Simulation summary

Crystal  Symmetry  System  Theory  Calculated lowest direct bandgap [eV]  experiment
BaSrTi2O6  Fm-3m  -1.2% biaxial strain in the (001) plane  PBE  1.808  BaSrTi2O6 (alloy, Pm-3m): smallest direct gap = 3.96 eV (film, optical transmittance)